{"formula": "Cd2Hg2S3Se", "sg": "P3m1", "case": "+1% isotropic strain within the (10-10) plane", "xc": "PBE", "c lattice constant [angstrom]": 14.05, "density [g/cc]": 6.017, "mean nearest-neighbour distance [angstrom]": 2.600, "d_min(Hg–first shell) [angstrom]": 2.603, "maximum distance from Hg to its first-shell neighbors [angstrom]": 2.724, "strain perpendicular to the (10-10) plane [%]": -1.075}
{"formula": "PtNiSi2", "sg": "P4mm", "case": "uniaxially strained by +2% along [100]", "xc": "r2SCAN", "c lattice constant [angstrom]": 4.827, "density [g/cc]": 9.814, "mean nearest-neighbour distance [angstrom]": 2.345, "d_min(Ni–first shell) [angstrom]": 2.295, "maximum distance from Ni to its first-shell neighbors [angstrom]": 2.835, "mean transverse strain ε_trans [%]": -0.800}
{"formula": "delafossite CuLaO2", "experiment": "a = 3.83, c = 17.1 Å (diffraction)", "xc": "PBEsol", "remark": "doubtful", "c lattice constant [angstrom]": 16.81}
{"formula": "InGa4PSb4", "sg": "R3m", "case": "+3% isotropic strain within the (10-10) plane", "xc": "PBEsol", "c lattice constant [angstrom]": 54.33, "density [g/cc]": 5.208, "mean nearest-neighbour distance [angstrom]": 2.617, "d_min(In–first shell) [angstrom]": 2.577, "maximum distance from In to its first-shell neighbors [angstrom]": 2.774, "strain perpendicular to the (10-10) plane [%]": -2.135}
{"formula": "PbSnS2", "sg": "R-3m", "case": "+0.5% isotropic strain within the (11-20) plane", "experiment": "unstrained PbSnS2 (teallite, Pnma): density 6.4 g/cm³", "xc": "PBEsol", "c lattice constant [angstrom]": 20.28, "density [g/cc]": 6.521, "mean nearest-neighbour distance [angstrom]": 2.896, "d_min(S–first shell) [angstrom]": 2.879, "maximum distance from S to its first-shell neighbors [angstrom]": 2.960, "strain perpendicular to the (11-20) plane [%]": -0.376}
{"formula": "PtCu5", "sg": "P4/mmm", "xc": "PBEsol", "remark": "doubtful", "c lattice constant [angstrom]": 9.739}
{"formula": "Sr2HfTiO6", "sg": "P4/mmm", "case": "uniaxially strained by -3% along [100]", "xc": "PBEsol", "c lattice constant [angstrom]": 4.039, "density [g/cc]": 6.556, "mean nearest-neighbour distance [angstrom]": 2.114, "d_min(Hf–first shell) [angstrom]": 2.020, "maximum distance from Hf to its first-shell neighbors [angstrom]": 2.030, "mean transverse strain ε_trans [%]": 0.819}
{"formula": "KLiNb2O6", "sg": "R3m", "xc": "r2SCAN", "remark": "doubtful", "c lattice constant [angstrom]": 16.25}
{"formula": "hcp Ru", "sg": "P63/mmc", "case": "+3% biaxial strain in the (10-10) plane", "experiment": "unstrained Ru (hcp, P63/mmc): a = 2.704, c = 4.281 Å; unstrained Ru (hexagonal close packed, P63/mmc): density 12.2 g/cm³", "xc": "PBE", "c lattice constant [angstrom]": 4.424, "density [g/cc]": 11.70, "mean nearest-neighbour distance [angstrom]": 2.705, "d_min(Ru–first shell) [angstrom]": 2.705, "maximum distance from Ru to its first-shell neighbors [angstrom]": 2.801, "strain perpendicular to the (10-10) plane [%]": -1.736}
{"formula": "CsKH6SnO6", "sg": "R3", "xc": "r2SCAN", "remark": "doubtful", "c lattice constant [angstrom]": 12.59}
{"formula": "Zn5S2Se2Te", "sg": "R3m", "case": "+2.4% isotropic strain within the (10-10) plane", "xc": "PBE", "c lattice constant [angstrom]": 50.78, "density [g/cc]": 4.674, "mean nearest-neighbour distance [angstrom]": 2.445, "d_min(S–first shell) [angstrom]": 2.374, "maximum distance from S to its first-shell neighbors [angstrom]": 2.467, "strain perpendicular to the (10-10) plane [%]": -1.745}
{"formula": "ScGaBi2O6", "sg": "R3", "case": "uniaxially strained by +1.6% along [11-20]", "xc": "PBE", "c lattice constant [angstrom]": 14.30, "density [g/cc]": 7.763, "mean nearest-neighbour distance [angstrom]": 2.070, "d_min(Sc–first shell) [angstrom]": 2.055, "maximum distance from Sc to its first-shell neighbors [angstrom]": 2.251, "mean transverse strain ε_trans [%]": -0.492}